First-principles data

| Compound | Space group | Case | Functional | Remark | Result | observed |
|---|---|---|---|---|---|---|
| V5Cr3 | P4/mmm | - | DFT-PBEsol | - | heat of formation -0.07 eV/atom | - |
| Au4In2SbSn | I4/mmm, #139 | Bi_Sn center, 1 in 4 | SOGGA | - | electronic density of states near the Fermi level (within about 0.4 eV) 0.422 states/eV per atom | - |
| CoIr2V | P4/mmm, #123 | Va_Ir^{×} center, 32-atom cell | r2SCAN-L | - | electronic density of states near the Fermi level (within about 0.4 eV) 0.807 states/eV per atom | - |
| MgPdZr | P31m, #157 | B_i^{×} center, 27-atom cell, from the pure elements | PET-OMAD-S (machine-learned potential) | - | E_form 0.06 eV | - |
| Al7CoNi3Rh3 | P1, #1 | Vac_Ni^{×} center (next to 8 Al, 2 Ni and 4 Rh), 28-atom cell, from the pure elements | hybrid DFT (HSE06) | doubtful: it includes the strain energy of another functional's geometry | E_form -0.48 eV | - |
| B3TaV | Cmcm, #63 | (001) slab, 6.1 Å film | DFT (r2SCAN) | - | electronic density of states near the Fermi level (within about 0.2 eV) 0.340 states/eV per atom | - |
| Ni7Pd | P4/mmm, #123 | Au_Pd center, 25% Au | DFT-PBEsol | - | electronic density of states near the Fermi level (within about 0.4 eV) 1.499 states/eV per atom; spin polarization near EF -63.83 %; net spin magnetization integrated over the cell 18.35 Bohr magnetons; largest atomic spin magnetic moment 0.694 Bohr magnetons | - |
| CuTa | P4/nmm, #129 | (100) slab, 11.1 Å film | r2SCAN+SOC | - | E_vac − EF 4.22 eV | - |
| Nb2Ru | P-3m1, #164 | (10-10) slab, 7.8 Å film | MS1 | - | E_vac − EF 3.90 eV | - |
| AgAuSc | - | (100)-oriented film, about 9 Å thick | hybrid DFT (HSE06) | - | E_vac − EF 3.88 eV | - |
| Cl6CsMgTl | P312, #149 | - | PET-MAD-S 1.6+D3(BJ) (machine-learned potential) | - | lowest q = 0 optical phonon frequency ν_opt (minus sign if imaginary) 53.54 1/cm | - |
| Cu2HfSe3 | P2_1/m, #11 | Cu_Hf^{×} center, 24-atom cell | rVV10 | doubtful | net spin magnetization integrated over the cell 0.423 Bohr magnetons; largest atomic spin magnetic moment 0.031 Bohr magnetons | - |
| Rh4Sc5Sn | P4/mmm, #123 | (110) slab, 8.9 Å film | hybrid DFT (HSE06) | - | electronic density of states near the Fermi level (within about 0.2 eV) 0.549 states/eV per atom | - |
| As3Ga4P | P-4m2, #115 | Vac_P^{×} center, 32-atom cell | hybrid DFT (HSE06) | - | calculated largest energy gap near the Fermi level 0.417 eV; calculated ε(lowest unoccupied) − ε(highest occupied) 0.000 eV | As3Ga4P (alloy, F-43m): band gap = 1.72 eV (film, photoluminescence) |
| PuZnGa | Imma | - | DFT (r2SCAN) | - | volume 19.1 Å³/atom | - |
| Cu6InO8 | Fm-3m, #225 | - | SevenNet-l3i5 (machine-learned potential) | - | heat of formation -0.76 eV/atom | - |
| CoPt5Ni6 | Immm | (001) surface, 11.2 Å film | EAM (force field) | - | surface formation energy 2.53 J/m^2 | - |
| LiO (lithium peroxide) | C2/m, #12 | Mg_Li center, 12.5% Mg | mTASK | doubtful | calculated largest energy gap near the Fermi level 3.000 eV | undoped LiO (P63/mmc): optical gap = 3.0 eV (powder, 295 K, UV/Vis diffuse reflectance) |
| AlB2 (aluminum diboride) | P6/mmm, #191 | Ir_Al center, 1 in 24 | DFT (LDA) | doubtful: it includes the strain energy of another functional's geometry | ΔE_sub 0.93 eV | - |
| C5Ta2Ti2W | R3m, #160 | Ti_W^{×} center, 40-atom cell, from the pure elements | hybrid DFT (HSE06) | doubtful: it includes the strain energy of another functional's geometry | E_form -3.03 eV | - |
| BaCaTe4 | P4/nbm, #125 | (100) slab, 10.3 Å film | DFT (r2SCAN) | - | calculated lowest direct bandgap 1.400 eV | - |
| L12 Ir3Nb | - | - | hybrid DFT (HSE06) | - | electronic density of states near the Fermi level (within about 0.4 eV) 0.250 states/eV per atom | - |
| CrMoN4Ti2 | P3m1, #156 | (11-20) slab, 4.2 Å film | PBEsol+DMFT | - | largest long-lived d-shell local moment in the paramagnetic state 0.552 Bohr magnetons; max. instantaneous d moment 1.984 Bohr magnetons; quasiparticle mass enhancement 1/Z 1.362 | - |
| Be3Ge2Li6Si | Imm2, #44 | - | hybrid DFT (HSE06) | - | volume 11.9 Å³/atom | - |
| Ag2In2Sn | P4/mbm, #127 | (100) slab, 8.2 Å film | hybrid DFT (HSE06) | doubtful | electronic density of states near the Fermi level (within about 0.2 eV) 0.362 states/eV per atom | - |
| BGa2P3 | P3m1, #156 | Vac_B^{×} center (site 2 of 2), 48-atom cell | DFT (LDA) | doubtful: the moment doesn't fit the electron count, so bands are partly filled on this k-mesh | net spin magnetization integrated over the cell 0.537 Bohr magnetons; largest atomic spin magnetic moment 0.045 Bohr magnetons | - |
| CCuNS | P6_3mc, #186 | - | hybrid DFT (HSE06) | - | calculated largest energy gap near the Fermi level 3.499 eV; calculated ε(lowest unoccupied) − ε(highest occupied) 3.499 eV | band gap = 3.6 eV |
| AsSi2Zr5 | Fmmm, #69 | - | DFT (r2SCAN) | - | cell parameter a 9.850 Å; lattice parameter b 9.857 Å; unit-cell edge length c 12.61 Å | - |
| Au2In | I4/mcm | (101) surface, 9.1 Å film | DFT (r2SCAN) | - | surface formation energy 0.76 J/m^2 | - |
| rutile molybdenum dioxide | P4_2/mnm, #136 | (110) slab, 6.5 Å film | PBEsol+DMFT | - | largest long-lived d-shell local moment in the paramagnetic state 2.135 Bohr magnetons; max. instantaneous d moment 2.499 Bohr magnetons | - |
| Ge4Mo3Ru | R3, #146 | - | PET-OMAD-S (machine-learned potential) | - | volume 14.8 Å³/atom | - |
| AtCaHO | C2/m, #12 | - | PET-MAD-S 1.6 (machine-learned potential) | - | lowest q = 0 optical phonon frequency ν_opt (minus sign if imaginary) 33.97 1/cm | - |